PBEsol predicts that Rb2HgF6 [Fm-3m] (remark: doubtful: a missing or small moment may come from starting with too little spin, or none) has a theoretical VBM–CBM gap of 0.00 eV.
mTASK gives SrMg4SO4 [C2/m] (remark: doubtful) a harmonic mean of the directional hole effective masses of 0.652 mₑ.
HSE06 predicts that LaSeO3F [P-1] (-3% uniaxial strain along [001]) has a theoretical E_g^dir of 6.173 eV.
r2SCAN gives Li2AgInCl6 [R3] an electron effective mass of 0.53 mₑ.
SevenNet-0 (machine-learned potential) predicts that FeGe2 [I4/mcm] (+2.4% biaxial strain in the (110) plane) has an E_strain of 3.190 meV/atom and an average in-plane stress (tensile positive) of 0.887 GPa.
LDA (VWN) predicts that GeSi2 [I-4m2] has a theoretical VBM–CBM gap of 0.45 eV.
r2SCAN gives IrNi [P4/mmm] (on the lattice of IrRh) a mean NN distance of 2.697 Å and a mean distance d_avg of the 12 nearest atoms from the Ni site of 2.702 Å.
SevenNet-l3i5 (machine-learned potential) predicts that gamma-TiCu [P4/nmm] (+1.5% biaxial strain in the (110) plane) (remark: without LO-TO splitting) has a highest Γ-point phonon frequency of 284 1/cm.
PBEsol gives Nb3Co2Mg3 [P-62m] (remark: without LO-TO splitting) a highest Γ-point phonon frequency of 336 1/cm.
r2SCAN predicts that Heusler MnCo2Si [Fm-3m] (+1% biaxial strain in the (001) plane) has an average volume per atom of 11.0 Å3/atom. In experiments on unstrained MnCo2Si (Fm-3m), the volume is 11.09 Å³/atom (diffraction).
PET-OMAD-S (machine-learned potential) predicts that magnesium germanium nitride [R-3m] (remark: without LO-TO splitting) has a highest Γ-point phonon frequency of 674 1/cm.
HISS gives In3Al3P5As [Cm] (on the lattice of In3Al3P5Sb) a theoretical VBM–CBM gap of 2.53 eV.
PBEsol gives ZnInGaS4 [I-4] an electron effective mass of 0.19 mₑ.
r2SCAN predicts that AlSnSe2 [I4/mcm] has an enthalpy of formation of -0.67 eV/atom.
BEEF-vdW predicts that Au4MnCu [P2/m] (remark: doubtful: the cell and its end members may not have kept one structure) has an Au2Cu–Au2Mn mixing energy (I4/mmm endmembers as reference) of 19.65 meV/atom.
r2SCAN gives α-Sr2VO4 (+2.4% biaxial strain in the (100) plane) an average volume per atom of 13.5 Å3/atom. In the lab, unstrained Sr2VO4 (I4/mmm) shows a volume of 13.22 Å³/atom (diffraction).